{"compound": "orthorhombic CuAgNa2O4", "space_group": "Amm2", "system": "(100) plane strained biaxially by +0.5%", "method": "PBE", "longest distance from Na to its first shell of neighbours [Å]": 2.619, "strain normal to the (100) plane [%]": -0.106}
{"compound": "cubic perovskite potassium magnesium fluoride", "space_group": "Pm-3m", "method": "HSE06@PBE", "theoretical band gap [eV]": 9.15}
{"compound": "rhombohedral BiNbLi2O6", "space_group": "R-3", "method": "PBEsol", "remark": "doubtful: it includes the strain energy of another functional's geometry", "formation energy [eV per atom]": -1.96}
{"compound": "trigonal TaTiCrN3", "space_group": "P-3m1", "method": "PET-OMat-S (machine-learned potential)", "shear modulus (Hill average) [GPa]": 115.9, "Young's modulus (Hill average) [GPa]": 300.7, "elastic constant C11 [GPa]": 415.2, "elastic constant C12 [GPa]": 155.9, "elastic constant C13 [GPa]": 192.4, "elastic constant C33 [GPa]": 319.2}
{"compound": "monoclinic Hg2Cd2Se3Te", "space_group": "Pm", "method": "PBEsol", "lattice constant a [Å]": 7.171, "lattice constant b [Å]": 4.389, "lattice constant c [Å]": 7.597, "density [g/cm³]": 6.880, "mean distance to the nearest neighbour [Å]": 2.666, "β of the conventional cell [°]": 90.02}
{"compound": "rhombohedral ordered Hf0.5Zr0.5O2", "space_group": "R-3m", "method": "PBEsol", "formation energy [eV per atom]": -3.57}
{"compound": "monoclinic Sn2In2Au", "space_group": "C2/c", "system": "under uniaxial strain of +3.6% in the [001] direction", "method": "r2SCAN", "remark": "doubtful", "energy relative to the unstrained cell [meV/atom]": 3.869}
{"compound": "BaMnO3", "space_group": "P63mc", "system": "spins ferromagnetic", "method": "PBEsol+U", "magnetic moment [μB per atom]": 0.60}
{"compound": "rhombohedral NiO (nickel oxide)", "space_group": "R-3m", "system": "sheared by +3.6% between the [1-100] and [0001] axes", "method": "vdW-DF", "largest spin moment on one atom [μB]": 1.317, "measured": "unstrained NiO (rhombohedral, R-3m): ordered moment = 2 μB (for Ni, neutron diffraction)"}
{"compound": "orthorhombic Sn2HfBa3O9", "space_group": "Cmmm", "method": "PBEsol", "formation energy [eV per atom]": -2.75}
{"compound": "hcp Ni", "space_group": "P63/mmc", "method": "PBE", "density of states within about 0.2 eV of the Fermi level [states/eV per atom]": 2.091, "spin polarisation near the Fermi level [%]": -83.41, "largest spin moment on one atom [μB]": 0.621, "measured": "Ni (Fm-3m): ordered moment = 0.62 μB (for Ni, neutron scattering)"}
{"compound": "hexagonal MoN (molybdenum mononitride)", "space_group": "P63/mmc", "method": "LDA", "density of states within about 0.2 eV of the Fermi level [states/eV per atom]": 0.367}
{"compound": "orthorhombic ordered Sn0.75Ge0.25O2", "space_group": "Cmmm", "system": "under uniaxial strain of +1% in the [010] direction", "method": "PBEsol", "volume [Å³ per atom]": 11.6}
{"compound": "GaSe (gallium selenide)", "system": "sheet", "method": "PET-OMAD-S (machine-learned potential)", "remark": "without LO-TO splitting", "highest zone-center phonon [cm⁻¹]": 299}
{"compound": "In2NAs", "space_group": "R3m", "system": "-3% biaxial strain in the (0001) plane", "method": "PBEsol", "remark": "doubtful", "mean Fermi velocity [10⁵ m/s]": 3.582}
{"compound": "In2GaAlO6", "space_group": "Cm", "method": "MACE-MPA-0 (machine-learned potential)", "lowest optical phonon at the zone centre (negative if imaginary) [cm⁻¹]": 32.70}
{"compound": "rhombohedral BiAg2AsO6", "space_group": "R3", "system": "in the Ag2BiSbO6 lattice", "method": "MS2", "remark": "doubtful", "density of states within about 0.2 eV of the Fermi level [states/eV per atom]": 0.217}
{"compound": "orthorhombic SnIn2AgAu4", "space_group": "Pmm2", "method": "r2SCAN", "density of states within about 0.2 eV of the Fermi level [states/eV per atom]": 0.322}
{"compound": "tetragonal HfCe3O8", "space_group": "P4/mmm", "method": "PBE", "volume [Å³ per atom]": 12.9}
{"compound": "monoclinic RuPt3Ti4Si8", "space_group": "Pm", "method": "PBE", "formation energy [eV per atom]": -0.49}
{"compound": "orthorhombic AlIn4Sb4As", "space_group": "Imm2", "method": "PBE", "density [g/cm³]": 5.157, "mean distance to the nearest neighbour [Å]": 2.774, "lattice constant a [Å]": 4.574, "lattice constant b [Å]": 4.575, "lattice constant c [Å]": 32.26, "mean distance from the Sb site to its 4 nearest neighbours [Å]": 2.819}
{"compound": "orthorhombic InAl3P2As2", "space_group": "Fmm2", "method": "PBEsol+SOC", "remark": "doubtful: it includes the strain energy of another functional's geometry", "formation energy [eV per atom]": -0.42}
{"compound": "wurtzite aluminum phosphide", "system": "in the GaP lattice", "method": "GW (G0W0 from PBE)", "theoretical smallest direct gap [eV]": 3.294, "measured": "unstrained AlP (zincblende, F-43m): smallest direct gap = 3.62 eV (300 K, excitonic gap, photoluminescence)"}
{"compound": "monoclinic SnZr2HfS8", "space_group": "C2/m", "method": "PET-OMAD-S (machine-learned potential)", "lowest optical phonon at the zone centre (negative if imaginary) [cm⁻¹]": 44.77}